Simulation summary

α-MgCl2 (R-3m), +5.4% shear strain between [1-100] and [11-20] / rVV10 / computed lowest direct bandgap: 5.111 eV; vs observed: unstrained MgCl2 (R-3m): band gap 9.2 eV
L12-ordered Pt$_{3}$Co / DFT (LDA) / near-Fermi-level density of states (DOS, window half-width ≈ 0.2 eV): 1.333 states/eV per atom / average v$_{F}$: 3.273 10⁵ m/s / spin polarization around the Fermi energy: -42.24 % / largest local spin magnetic moment μ$_{spin}$: 1.765 μ_B; vs observed: ordered moment 1.64 μB (for Co, polarized neutron diffraction)
YNi2GeSb (I4mm) / DFT (LDA) / lowest q = 0 optical phonon frequency ν$_{opt}$ (minus sign if imaginary): 35.73 cm^-1
monoclinic InAg$_{3}$Sr$_{2}$ (Cm) / DFT-r2SCAN / formation energy from the elements: -0.35 eV per atom